Calculated properties

r2SCAN gives the AlBiTe₃(010) surface in P2₁/m, monoclinic (slab thickness = 12.4 Å) an ionization energy of 5.40 eV.
r2SCAN+rVV10 predicts that Ga₆PdNi₃Ca in Amm2, orthorhombic (remark: doubtful: it includes the strain energy of another functional's geometry) has a ΔHf of -0.47 eV per atom.
r2SCAN predicts that Lu substituting for La in rhombohedral LaAlO3 in R-3c (1 in 8) has a calculated largest gap near EF of 4.653 eV and a calculated electronic gap between occupied and empty levels of 4.653 eV. When undoped LaAlO3 (R-3c) is measured, the band gap is 5.6 eV (single crystal, optical measurement).
vdW-DF3-opt2 predicts that the CuAu(100) surface in I4₁/amd, tetragonal (slab thickness = 11.3 Å) (remark: doubtful) has a density of states N(E) averaged over approximately EF ± 0.2 eV of 0.339 states/eV per atom.